Calculated properties

* tetragonal SeSn (I4/m, no. 87), under an applied pressure of 1 GPa: PBEsol calculated band gap 0.31 eV; vs experimental value: SeSn (orthorhombic Pnma layered) at ambient pressure: band gap = 0.94 eV (powder, 300 K, diffuse reflectance)
* tetragonal AlCd<sub>4</sub>Hf<sub>5</sub> (P4/mmm, no. 123), (001) biaxial strain, ε = +1%: HSE06 mean atomic volume 20.7 Å³/atom
* triclinic C<sub>24</sub>H<sub>56</sub>BiI<sub>9</sub>N<sub>4</sub> (P-1, no. 2), +3% uniaxial strain parallel to [010]: PBEsol (remark: doubtful) effective mass of electrons 3.94 mₑ
* Hf3Te2 (I4/mmm), +2.4% biaxial strain in the (001) plane: r2SCAN+D3(BJ) out-of-plane strain ε<sub>⊥</sub> for the (001) orientation -1.503 %
* tetragonal Li<sub>5</sub>Sc<sub>4</sub>Zr (P4/mmm, no. 123): rev-vdW-DF2 (remark: doubtful: it includes the strain energy of another functional's geometry) heat of formation 0.26 eV per atom
* monoclinic C<sub>4</sub>H<sub>7</sub>N<sub>3</sub>S<sub>2</sub> (P2<sub>1</sub>/c, no. 14): r2SCAN+rVV10 (remark: doubtful: the cells may differ in a second way, such as a distortion that only some of them made, so their differences needn't come from the stated change) hole effective mass m<sub>h</sub>* harmonically averaged over directions 1.253 mₑ
* CdCrRh2 (P4/mmm): PBEsol Debye temperature (elastic) 407.3 K
* hexagonal Ca<sub>6</sub>Si<sub>5</sub>SnSr<sub>6</sub> (P-6, no. 174), +1.5% equibiaxial strain in (0001), other strain components zero: PBEsol elastic strain energy 3.441 meV atom⁻¹, average in-plane normal stress (+ tensile, − compressive) 1.252 GPa